Calculated properties

Within DFT-r2SCAN, MoPdO₄ (No. 15) is found to have a bulk modulus of 61 GPa.
Within DFT-PBE, Al₃Pt₆Si (No. 31) (spin polarization neglected) is found to have a bulk modulus of 167 GPa.
FeTbSi₂ (No. 63) was studied in DFT-PBE, where its bulk modulus equals 123 GPa.
AlAuMo (No. 91) was studied in DFT-r2SCAN, where its bulk modulus equals 142 GPa.
gamma-FeLiO₂ was studied in r2SCAN+U, where its bulk modulus equals 140 GPa. When FeLiO2 (disordered rock salt, Fm-3m) is measured, the bulk modulus is 152.8 GPa (300 K, synchrotron powder XRD).
BeRuP (No. 129) was studied in DFT-r2SCAN, where its bulk modulus equals 202 GPa.
Zn₃Ni₂Ca (No. 191) was studied in DFT-r2SCAN, where its bulk modulus equals 100 GPa.
Within DFT-r2SCAN, MgScB (No. 164) is found to have a bulk modulus of 76 GPa.
InAgAc₂ (No. 123) was studied in DFT-r2SCAN, where its bulk modulus equals 46 GPa.
Within DFT-r2SCAN, Be₂Ni₄KAs₂ (No. 139) is found to have a bulk modulus of 68 GPa.
La2GeAs (I41/amd) was studied in DFT-r2SCAN, where its bulk modulus equals 63 GPa.
Within DFT-PBE, Ga₂V₅Ge (No. 140) (spin polarization neglected) is found to have a bulk modulus of 165 GPa.
Within DFT-r2SCAN, Th₄Ce₄La₃ (No. 139) is found to have a bulk modulus of 39 GPa.
Ni₃B₂O₆ kotoite was studied in r2SCAN+U, where its bulk modulus equals 168 GPa.
Within DFT-PBE, C15 Mn₂Zr (spin polarization neglected) is found to have a bulk modulus of 196 GPa. Measurements on Mn2Zr (P63/mmc) find a bulk modulus of 150 GPa (powder, high-pressure X-ray diffraction).
Within DFT-r2SCAN, Y2BiO2 (I4/mmm) is found to have a bulk modulus of 76 GPa.
BeFeB (No. 62) (spin polarization neglected) was studied in DFT-r2SCAN, where its bulk modulus equals 265 GPa.
Within DFT-r2SCAN, OsRuB₂ (No. 44) is found to have a bulk modulus of 348 GPa.
Within DFT-PBE, A15 OsCr₃ is found to have a bulk modulus of 284 GPa.
CsNiPdF5 (Imma) was studied in r2SCAN+rVV10, where its bulk modulus equals 54 GPa.
HfAuGa (P-6m2) was studied in DFT-r2SCAN, where its bulk modulus equals 146 GPa.
RbTlAu2Br6 (P21/m) was studied in r2SCAN+rVV10, where its bulk modulus equals 19 GPa.
Co₄TaP₃ (No. 44) was studied in DFT-r2SCAN, where its bulk modulus equals 216 GPa.